With GW (G0W0@PBE), we obtain for ordered In0.25Ga0.75N [P3m1, no. 156] ((0001) biaxial strain, ε = +1%) a calculated VBM–CBM gap of 1.22 eV. In experiments on In0.25Ga0.75N (alloy, P63mc), the band gap is 2.55 eV (film, 105 nm, 295 K, optical transmission).

With GGA-PBE, we obtain for CoPtPdNi [Pmmm] a magnetic moment of 0.85 μB/atom.

With GGA-PBE, we obtain for V6PtPd [P4/mmm, no. 123] ((001) biaxial strain, ε = +0.5%) a volume per atom of 13.9 Å^3/atom.

Calculations on ZrO2 [C2/m, no. 12] with optB88-vdW yield a volume per atom of 15.1 Å^3/atom. When ZrO2 (P21/c) is measured, the volume is 11.88 Å³/atom (diffraction).

With GGA-PBEsol, we obtain for titanite-type MnSi2O5 ((001)-layered antiferromagnetic order) a density ρ of 4.047 g cm⁻³ and an average nearest-neighbour interatomic distance of 1.709 Å.

Calculations on GeSi2O6 [C2, no. 5] (-1.2% uniaxial deformation along [001]) with GGA-PBEsol yield an energy relative to the unstrained structure of 0.582 meV per atom and a longitudinal stress in uniaxial tension (+) or compression (−) of -1.136 GPa.

With GGA-PBEsol, we obtain for Ti3AlN [Pm-3m, no. 221] (+3% uniaxial deformation along [110]) a volume per atom of 13.7 Å^3/atom.

Calculations on W2AlN [P63/mmc, no. 194] with GGA-PBE yield a formation energy of -0.06 eV atom⁻¹.

Calculations on Mg2CdSn5Se8 [Pm, no. 6] with LDA yield a hole effective mass (harmonic mean over directions) of 0.619 m0.

With GGA-PBE, we obtain for Cu2NI [I-4m2, no. 119] (remark: doubtful: it includes the strain energy of another functional's geometry) a formation energy of 0.44 eV atom⁻¹.

With GGA-PBEsol, we obtain for phoenicochroite (CrPb2O5) (ε = +1.6% along [100], all other strain components zero) a wavenumber of the lowest-lying optical phonon at the Brillouin zone centre (negative if imaginary) of 28.83 1/cm, an average high-frequency dielectric constant of 5.342 and a n_avg (long-wavelength limit, mean over directions) of 2.311. Experiment gives unstrained CrPb2O5 (phoenicochroite, C2/m) a refractive index of 2.44 (at 589 nm, middle principal value).

With TPSS, we obtain for B2 AlRu a D(E) averaged from about 0.2 eV below to about 0.2 eV above E_F of 0.797 states/eV per atom and a ⟨v_F⟩ of 5.524 10⁵ m/s.